First-principles data

According to revPBE, HfSi₃O₈ [R3m, No. 160] has a calculated band gap of 4.85 eV.
At the GW (G0W0@PBE) level, CaTiO3 [Pm-3m] (on the lattice of SrTiO3) shows a calculated band gap of 3.33 eV. As measured, unstrained CaTiO3 (Pnma) has a band gap of 3.4 eV (ceramic, approximate).
According to r²SCAN, Pb₄SSe₃ [P4/mmm, No. 123] (uniaxially strained by -4.5% along [001], zero transverse strain) has a calculated band gap of 0.39 eV.
According to vdW-DF-cx, Bi₂S₃ [R3̄m, No. 166] ((0001) in-plane biaxial strain of +0.75%) has a calculated band gap of 0.63 eV. In the lab, unstrained Bi2S3 (orthorhombic, Pnma) shows a band gap of 1.3 eV.